IrCo6Ni5 (space group Cmmm), Cu substituting for Co (next to 4 Co, 2 Ir and 6 Ni), 1 in 18; r²SCAN+rVV10; DOS near E_F (about ±0.4 eV): 0.859 states/eV per atom; spin polarization near the Fermi level: -63.33 %; net spin magnetisation per cell: 45.75 μ_B; largest atomic spin magnetic moment: 2.039 μ_B
Ag3ZnIn8 (space group Pm-3m); HSE06; calculated bandgap: 0.00 eV
Mg4Sc5Al (space group P4/mmm), Cd substituting for Mg (14-fold site), 1 in 16; MS-B86bl (remark: doubtful: it includes the strain energy of another functional's geometry); ΔE_sub: -0.65 eV
monoclinic lithium orthotantalate (space group No. 13), P replacing O (5-fold site), substitution level 1/16; PBEsol (remark: doubtful); net spin magnetisation per cell: 0.996 μ_B; largest atomic spin magnetic moment: 0.301 μ_B
monoclinic SrCa₅O₆ (strontium calcium oxide) (space group No. 12), (010) facet, 5.1 Å slab; r2SCAN; conduction band minimum below the vacuum level: 1.66 eV
PtCu4, (001) film, about 7 Å thick; PBEsol; DOS near E_F (about ±0.2 eV): 0.354 states/eV per atom
monoclinic Cs₂CdAsH(100) surface (space group No. 11), 14.5 Å slab; optB88-vdW (remark: doubtful: the k-points may have missed a band edge, or a crossing of bands); calculated bandgap: 1.54 eV
monoclinic K₃Na₃Cd₃Sn₂PbS₁₂ (space group No. 5); PBEsol (remark: doubtful: it relaxed to a cell whose proportions differ from the given one's by over 8%); electron effective mass: 0.40 m₀
orthorhombic Ca₂AuN (calcium gold nitride) (space group No. 63), (110) facet, 3.4 Å slab; PET-OMat-S (machine-learned potential); surface energy: 0.73 J/m^2
trigonal Sn₅Ge₁₀Si (space group No. 156), neutral Li interstitial defect, 48-atom host supercell, chemical potentials taken from the elemental phases; GAM (remark: doubtful: it includes the strain energy of another functional's geometry); defect formation energy: 0.53 eV
scheelite-type calcium molybdate (space group No. 88), Lu replacing Mo, Lu doping level: 12.5%; SOGGA11; calculated largest E_g near the Fermi energy: 2.917 eV; calculated energy gap between occupied and unoccupied states: 0.371 eV; vs experiment: undoped CaMoO4 (tetragonal scheelite, I41/a): band gap = 3.79 eV (powder, UV-vis diffuse reflectance)
hexagonal MgY₂N (magnesium yttrium nitride) (space group No. 194), Co replacing Mg, substitution level 1/8; PET-OMat-S (machine-learned potential); ΔE_sub: 1.58 eV
rhombohedral Ba₂YbBiO₆ (barium ytterbium bismuth oxide) (space group No. 148), neutral H interstitial defect, 30-atom host supercell, chemical potentials taken from the elemental phases; r2SCAN (remark: doubtful); defect formation energy: -0.59 eV
monoclinic KNaRu₂O₆ (potassium sodium ruthenium oxide) (space group No. 15), Li replacing Na, Li doping level: 16.7%; HISS (remark: not the ground state); calculated largest E_g near the Fermi energy: 3.295 eV; calculated energy gap between occupied and unoccupied states: 3.295 eV; net spin magnetisation per cell: 12 μ_B; largest atomic spin magnetic moment: 0.504 μ_B
monoclinic Ca₂FeRu₃Si₂P₂ (space group No. 5); r2SCAN; DOS near E_F (about ±0.4 eV): 0.486 states/eV per atom; ΔE_mix vs. I4mm CaFe₂SiP and I4mm CaRu₂SiP: 15.08 meV/atom
beta-W-type Nb₃In; r²SCAN+rVV10; DOS near E_F (about ±0.4 eV): 1.240 states/eV per atom
tetragonal intermetallic SrPdAuSn₂(100) surface (space group No. 129), 7.0 Å slab; HSEsol; DOS near E_F (about ±0.2 eV): 0.381 states/eV per atom
Au3In2Sn, (010) film, about 8 Å thick (on the ordered crystal's own axes), with Sb for the outermost In; PBEsol; workfunction: 4.44 eV
L21 VNi₂Ga, W replacing vanadium, substitution level 1/8; r2SCAN; ΔE_sub: 1.12 eV
orthorhombic WAlO₄ (tungsten aluminum oxide) (space group No. 65), (010) facet, 6.6 Å slab; HSE06; DOS near E_F (about ±0.2 eV): 0.220 states/eV per atom
vacancy-ordered double perovskite rubidium hexachloroplatinate(IV) (space group No. 225), Sr replacing Rb, substitution level 1/8; r2SCAN; lattice parameter along the a axis: 9.877 Å; average nearest-neighbor distance at the 12-coordinate dopant site: 3.343 Å; lattice volume change on a per-atom basis: -3.242 %
orthorhombic RbNbS₃ (rubidium niobium sulfide) (space group No. 36), (010) facet, 12.2 Å slab; r2SCAN; conduction band minimum below the vacuum level: 4.67 eV
trigonal HfTa₃C₂As₂ (space group No. 156), Pb replacing As (next to 3 Hf and 3 Ta), substitution level 1/8; LDA; DOS near E_F (about ±0.4 eV): 0.269 states/eV per atom
Ti2Mo3 (space group R-3m), (11-20) surface, 13.2 Å film; PET-OMat-S (machine-learned potential); surface energy: 2.23 J/m^2
Pt4Pd5Zn (space group Pmmm), (110) surface, 4.5 Å film; r2SCAN; average nearest-neighbour interatomic distance: 2.663 Å; film thickness t from the outermost nuclear positions: 2.504 Å; shortest interatomic distance: 2.643 Å
3C-BaOsO₃, neutral missing Os atom, 35-atom host supercell, chemical potentials taken from the elemental phases; r2SCAN (remark: doubtful); defect formation energy: -1.53 eV
rhombohedral Ba₂BiSbO₆ (space group No. 148); vdW-DF-C09; atomic volume: 15.9 Å3/atom; vs experiment: volume = 15.66 Å³/atom (diffraction)
MnSeF (space group P3m1), sheet, 1 layer; rVV10; DOS near E_F (about ±0.2 eV): 0.344 states/eV per atom; spin polarization near the Fermi level: 99.74 %; largest atomic spin magnetic moment: 3.788 μ_B
monoclinic ZrV₂SnSe₈ (zirconium vanadium tin selenide) (space group No. 5), 2D sheet, 2-layer stack; r²SCAN+D3(BJ); net magnetic moment μ: 0.17 μB per atom
tetragonal intermetallic Y₅InGa₂ (space group No. 140); r2SCAN; DOS near E_F (about ±0.4 eV): 0.833 states/eV per atom
tetragonal intermetallic CaCo₂Sn₂(101) surface (space group No. 139), 3.9 Å slab; PBEsol+SOC (remark: doubtful: it includes the strain energy of another functional's geometry); surface energy: 1.17 J/m^2
monoclinic RhSbSe₄ (space group No. 12), 2D sheet, 3-layer stack; HISS+SOC; VBM depth below vacuum: 6.27 eV